formula, space group, method, net magnetic moment [μB per atom], lab value
FeCoPdNi, Pmmm, PW91, 1.4, "FeCoPdNi (alloy, Fm-3m): saturation moment per atom 1.453 μB (50 K, isothermal magnetization)"